Calculated properties

MnO₆SnTe (P321) by HSE06 → theoretical band gap 2.22 eV
Ruddlesden-Popper Al₂La₂O₇Sr by r2SCAN → energy of formation -3.52 eV/atom
hexagonal AsPd₂ by r2SCAN → energy of formation -0.36 eV/atom
Ag₂CuSbTe₄ (I-42m) by HSE06 → theoretical band gap 0.00 eV
CuInTe₂ (102) (I-42d) by r²SCAN+rVV10 → surface energy 0.51 J/m2
InTe₃Y₄ (010) (Cmmm) by the study of adsorption in BEEF-vdW (on RPBE's structures) → spread of the adsorption energy of H over BEEF-vdW's ensemble 0.09 eV
F₇InSr₂ (130) (P2₁/c) by r2SCAN → surface energy 0.53 J/m2
K₂O₄SrZn₂ (Pnna) by r2SCAN → net moment 0.00 μB/atom
diamond-cubic Ge (100) by r2SCAN → ionization energy 4.75 eV; vs lab value: Ge (Fd-3m): ionisation energy = 4.8 eV (vacuum-cleaved surface)
Al₅Hf₂Mg (Pbam) by r2SCAN → density 6.20 g/cm³, energy above competing phases 51 meV/atom, cohesive energy 4.43 eV/atom, states at Fermi level 0.31 per eV per atom
C₂SiV₄ (Cmcm), neutral C vacancy by r2SCAN → change of the net moment by a vacancy 0.00 μB
spinel CdFe₂O₄ by r²SCAN+U → density 5.75 g/cm³, energy above competing phases 15 meV/atom; vs lab value: density = 5.76 g/cm³ (spinel, X-ray density)
Zn3Al2Te6 (R3) by r²SCAN+rVV10 → energy of formation -0.53 eV/atom
Al₅O₁₂Y₃ garnet by an estimate of Ce³⁺'s light (r²SCAN+U ΔSCF and a learned potential's force constants) → estimated Stokes shift of Ce³⁺ 0.27 eV, estimated width of each of Ce³⁺'s two emission bands at 300 K 225 meV
Ni₂S₄Zn (Fd-3m) by r2SCAN → density 4.48 g/cm³, energy above competing phases 87 meV/atom, cohesive energy 3.74 eV/atom, states at Fermi level 0.40 per eV per atom
WC-type NNb by r2SCAN → net moment 0.00 μB/atom